crystal, symmetry, system, method, result, experimental value
TiPbGe2O7, C2, cell parameters taken from CaTiGe2O7, BEEF-vdW, hole mass (harmonic mean over directions) 1.819 m_e, -
TaNbO5, Pm, +1.6% biaxial strain in the (001) plane, DFT (LDA), volume 13.8 Å³/atom, -
Pb2Ba2As2O, I4/mmm, cell parameters taken from Ba2Ca2As2O, DFT-PBEsol, density of states within about 0.2 eV of the Fermi level 0.141 states/eV per atom, -
Rh, Fm-3m, -, PET-MAD-S 1.6 (machine-learned potential), volume 13.8 Å³/atom, volume = 13.75 Å³/atom (diffraction)